Simulation summary

According to DFT-r2SCAN, the platinum palladium germanide Pt3Pd4Ge4 [P3m1, #156] has a mass density of 11.80 g/cm³, a mean NN distance of 2.480 Å, an a of 4.002 Å, a cell parameter along the c axis of 13.21 Å and an average Pd-site bond length (first coordination sphere) of 2.849 Å.

At the MGGAC level, the magnesium vanadium oxide MgV2O4 [Fd-3m, #227] (same cell size and shape as MgCo2O4) shows a magnetic moment per atom of 0.6 Bohr magnetons per atom.

According to DFT-HSE06, MoAgCl6 [R-3] (+2% uniaxial strain along [1-100], other dimensions held) has a maximum local spin moment of 0.783 μ_B.

According to DFT-PBEsol, the indium sulfide In2S3 [Cc, #9] has a theoretical direct gap Eg,dir of 1.550 eV. In experiments on In2S3 (β, tetragonal, spinel type, I41/amd), the smallest direct gap is 2.03 eV.

At the DFT-HSE06 level, Fe2Al [P-3m1] shows a DOS within ~0.2 eV of EF of 0.269 states/eV per atom, a spin polarization near the Fermi level of -2.78 % and a maximum local spin moment of 2.876 μ_B.

According to DFT-r2SCAN, Ca2MgAg4Al3 [P-4m2] has an E_form of -0.2 eV per atom.

According to DFT-r2SCAN, the gold tin antimonide Au2SnSb2 [R-3m, #166] has a mean atomic volume of 24 Å^3/atom.

According to DFT-r2SCAN, Ba3SrRh2O9 [P-3m1] (remark: doubtful) has an E_form of -2.1 eV per atom.

According to DFT-PBEsol, Ir5CuAl4 intermetallic [P4/mmm, #123] has an E_form of -0.7 eV per atom.

At the SevenNet-l3i5 (machine-learned potential) level, Ti3Ag3Co2 intermetallic [R-3m, #166] shows a mean atomic volume of 16 Å^3/atom.

At the DFT-HSE06 level, FeCo2Ni2 intermetallic [R3m, #160] (biaxial ε∥ = -0.75%, (0001) plane) (remark: doubtful) shows a mean atomic volume of 12 Å^3/atom.

According to DFT-HSE06, Cl2HK [R-3m, #166] (same cell size and shape as KHBr2) has a second-order elastic constant C33 of 14.63 GPa, a second-order elastic constant C44 of 2.14 GPa, a νH of 0.199, a longitudinal wave velocity of the polycrystalline aggregate of 2.425 km/s, a shear sound speed (polycrystalline) of 1.486 km/s and an elastic Debye temperature θD of 146.0 K.

At the PET-OMat-S (machine-learned potential) level, Rh5Fe intermetallic [P4/mmm, #123] (remark: not the ground state) shows an E_form of 0.0 eV per atom.

According to DFT-PBEsol, the barium manganese arsenide BaMn2As2 [I4/mmm, #139] (biaxial ε∥ = -2%, (100) plane) has a DOS within ~0.2 eV of EF of 0.271 states/eV per atom, a maximum local spin moment of 3.120 μ_B, an energy difference ΔE with respect to the unstrained lattice of 6.339 meV per atom and an average in-plane normal stress (+ tensile, − compressive) of -2.362 GPa. In experiments on unstrained BaMn2As2 (ThCr2Si2 type, I4/mmm), the ordered moment is 3.9 μB (for Mn).

At the SevenNet-0 (machine-learned potential) level, ZrPt3 intermetallic [I4/mmm, #139] shows a second-order elastic constant C44 of 40.57 GPa, a νH of 0.411, a longitudinal wave velocity of the polycrystalline aggregate of 3.948 km/s, a shear sound speed (polycrystalline) of 1.536 km/s and an elastic Debye temperature θD of 202.6 K.

According to DFT-PBEsol, the zirconium platinum nickel silicide Zr2PtNiSi4 [Pm, #6] (biaxial ε∥ = -1.5%, (100) plane) has a mean atomic volume of 15 Å^3/atom.

According to OFR2, Ni2In5 intermetallic [C2/m, #12] has a DOS within ~0.2 eV of EF of 0.496 states/eV per atom.

According to DFT-PBEsol, FeO4Sb [I41md, #109] (biaxial ε∥ = -2.4%, (001) plane) (remark: doubtful: the result may have an error that comes from the set-up or the analysis) has a maximum local spin moment of 3.544 μ_B.

According to AM05, TiMn4In [F-43m] (remark: doubtful) has a magnetic moment per atom of 1.5 Bohr magnetons per atom.

At the MACE-MPA-0 (machine-learned potential) level, CaZn3In intermetallic [I4mm, #107] (biaxial ε∥ = +2%, (100) plane) shows a mean atomic volume of 22 Å^3/atom.

According to DFT-PBEsol, Hf6N6TeS2 [P-31m] has a mass density of 10.13 g/cm³, a mean NN distance of 2.249 Å, an a of 6.220 Å, a cell parameter along the c axis of 6.589 Å and an average Hf-site bond length (4 nearest neighbors) of 2.127 Å.

According to PET-OMat-S (machine-learned potential), SrCd5Se6 [C2/m] has a mean atomic volume of 25 Å^3/atom.

At the DFT-r2SCAN level, WMoIr2Ru4 intermetallic [Amm2, #38] (same cell size and shape as WMoIr2Co4) shows a theoretical bandgap energy of 0.0 eV.

At the PBE+U level, Co3ZnMn8O16 [P-4m2] shows an E_form of -1.9 eV per atom.